Computed values

HfTiCSe (P6_3mc, no. 186) / r2SCAN meta-GGA / unscreened plasma energy of free electrons 2.80 eV / least unscreened plasma energy over polarisations 2.31 eV / lowest plasmon 21.07 eV / plasmonic quality −ε1/ε2 at 633 nm 0.01 / sunlight absorbed by an opaque piece 49 % / daylight through a 10 nm film 44 %
C15 ZrFe2 / r2SCAN meta-GGA / colour CIELAB (L*) 81 / colour CIELAB (a*) -3 / colour CIELAB (b*) 5 / colour CIELAB (C*) 6
Ra(OH)Cl·2H2O (P4/nmm, no. 129) / r²SCAN+rVV10 / electron mass (in the ab plane) 0.37 m_e / electron mass (along c) 0.42 m_e
Co4AuAl5 (P4/mmm, no. 123) / r2SCAN meta-GGA / plasma frequency 3.73 eV / rms Fermi velocity 5.25 ×10⁵ m/s / resistivity times mean free path 19.8 ×10⁻¹⁶ Ω m² / lowest plasma frequency 3.32 eV / highest plasma frequency 3.91 eV / resistivity times mean free path along best axis 17.8 ×10⁻¹⁶ Ω m²
CaPt4P2 (P4_2/mnm, no. 136) / r2SCAN meta-GGA / reflectance (450 nm) 44 % / reflectance (550 nm) 54 % / reflectance (633 nm) 57 % / reflectance (650 nm) 58 %
C4H6N6O (Cc, no. 9) / r²SCAN+rVV10 / volume 9.1 Å³/atom; vs experimental value: volume 9.79 Å³/atom (296 K, diffraction)
C6H8MnN10O2 (Aea2, no. 41) / r²SCAN+rVV10 / mean spins with what they induce (Mn) 5 μB
TiMoGe (Pnma, no. 62) / r2SCAN meta-GGA / states at the Fermi level 0.45 per eV per atom
PrGa2 (P6/mmm, no. 191) / r2SCAN meta-GGA / elastic constant (C11) 179 GPa / elastic constant (C12) 44.3 GPa / elastic constant (C13) 34.5 GPa / elastic constant (C33) 119 GPa / elastic constant (C44) 60.1 GPa
TiFeRhSn (F-43m, no. 216) / r2SCAN meta-GGA / electrons per atom (filled shells, Ti 3d) 2.8 / band centre from the Fermi level (filled shells, Ti 3d) -2.19 eV / electrons per atom (filled shells, Fe 3d) 6.9 / band centre from the Fermi level (filled shells, Fe 3d) -1.90 eV / electrons per atom (filled shells, Rh 4d) 8.4 / band centre from the Fermi level (filled shells, Rh 4d) -3.15 eV
CoInGaO4 (Imma, no. 74) / r²SCAN+U / distance to the next valence band of its spin 0.02 eV
Ca2Au3In (Imm2, no. 44) / r2SCAN meta-GGA / electrons per atom (filled shells, Au 5d) 9.8 / band centre from the Fermi level (filled shells, Au 5d) -4.77 eV / electrons per atom (filled shells, In 5s) 1.6 / band centre from the Fermi level (filled shells, In 5s) -5.48 eV / electrons per atom (filled shells, In 5p) 2.5 / band centre from the Fermi level (filled shells, In 5p) -2.43 eV
La2Pd4Al3 (Cmce) / r2SCAN meta-GGA / field gradient Vzz (La) 5.48 ×10²¹ V/m² / field gradient's asymmetry (La) 0.41 / quadrupole coupling size (La) 27.3 MHz / highest NQR line (La) 5.74 MHz
MgMn3TiO8 (P1, no. 1) / r²SCAN+U / largest spin moment within a sphere 3.30 μB
ZrFeGa (Imma, no. 74) / r2SCAN meta-GGA / site moments (Zr) -0.53 μB / site moments (Fe) 2.46 μB / site moments (Ga) -0.03 μB
PtSO4 (platinum(II) sulfate) (Ibam, no. 72) / r²SCAN+rVV10 / calculated band gap 1.64 eV